[DFT (PBEsol)] K3NbSe2Te2 in Fmm2: volume per atom = 34.9 Å^3/atom
[DFT (PBEsol)] AlCo2Ta2 in P4/mbm: volume per atom = 14.1 Å^3/atom
[DFT (PBEsol)] Fe2Mo5S8W in P1: volume per atom = 16.0 Å^3/atom
[BEEF-vdW] InAl3Sb4 in Cm: volume per atom = 32.1 Å^3/atom
[HSE06 hybrid DFT] ScSbO3 in R3m: volume per atom = 14.8 Å^3/atom
[DFT (PBEsol)] Ag6AlIn in R-3: volume per atom = 17.6 Å^3/atom
[r2SCAN meta-GGA] Ag2Pd6Pt in C2/m: volume per atom = 15.5 Å^3/atom
[PET-OMat-S (machine-learned potential)] Mg5MnPt6 in Immm: volume per atom = 15.7 Å^3/atom
[r2SCAN meta-GGA] AgAu3Hg4S4 in P-1: volume per atom = 24.8 Å^3/atom
[SevenNet-l3i5 (machine-learned potential)] CsSe2V in C2/c: volume per atom = 35.3 Å^3/atom
[MACE-MPA-0 (machine-learned potential)] HfTa2AlC4 in P1: volume per atom = 11.3 Å^3/atom
[DFT (PBEsol)] Rh5PtNi2 in Cm: volume per atom = 13.1 Å^3/atom
[PET-MAD-S 1.6 (machine-learned potential)] Ba2GaPdRh in P4/nmm: volume per atom = 29.5 Å^3/atom
[DFT (PBEsol)] S4SnTi in Imma: volume per atom = 21.2 Å^3/atom
[r2SCAN meta-GGA] Al6AuHf2Ni2Pt3Zr4 in Cm: volume per atom = 17.1 Å^3/atom
[DFT (PBEsol)] Sn5GeSe6 in C2/m: volume per atom = 25.5 Å^3/atom
[DFT (PBEsol)] Cl5Cs2Tl in I4mm: volume per atom = 35.6 Å^3/atom [measured: Cl5Cs2Tl (Pnma): volume 32.49 Å³/atom (diffraction)]
[DFT (PBEsol)] Fe4Cu2Al3Ga3 in I4/mmm: volume per atom = 12.1 Å^3/atom
[DFT (PBEsol)] FeIO6Sr in P312 (remark: not the ground state): volume per atom = 13.9 Å^3/atom
[rMS-RPBEl] Nb5W3 in Cmmm: volume per atom = 16.9 Å^3/atom
[r2SCAN+D3(BJ)] Ag2Ba2Se5Th in C2/m: volume per atom = 28.5 Å^3/atom
[DFT (PBEsol)] Ag2Al2CdInSc2 in Cmmm: volume per atom = 18.7 Å^3/atom
[EAM (force field)] Zr2AgAl2 in P4/mbm (remark: doubtful: it relaxed to a cell whose proportions differ from the given one's by over 8%): volume per atom = 19.9 Å^3/atom
[r2SCAN+D3(BJ)] LuSc5IrO12 in P1: volume per atom = 11.5 Å^3/atom
[DFT (PBEsol)] PdRuSb in F-43m: volume per atom = 18.2 Å^3/atom
[r2SCAN meta-GGA] IrSr2 in Fm-3m: volume per atom = 31.3 Å^3/atom
[r2SCAN meta-GGA] C4Hf3W in C2/m: volume per atom = 11.9 Å^3/atom
[r2SCAN+rVV10] ScNiAlN in P4/nmm: volume per atom = 12.7 Å^3/atom
[DFT-LDA] Nb2WSiGe in Pmc21: volume per atom = 15.4 Å^3/atom
[r2SCAN+D3(BJ)+SOC] AuRu2Y3 in P4/mmm: volume per atom = 20.3 Å^3/atom
[MACE-MPA-0 (machine-learned potential)] Mn3Ni4Pt in Cmmm: volume per atom = 12.6 Å^3/atom
[DFT (PBEsol)] PbTe in Cmcm: volume per atom = 33.9 Å^3/atom [measured: PbTe (Fm-3m): volume 33.36 Å³/atom (120 K, diffraction)]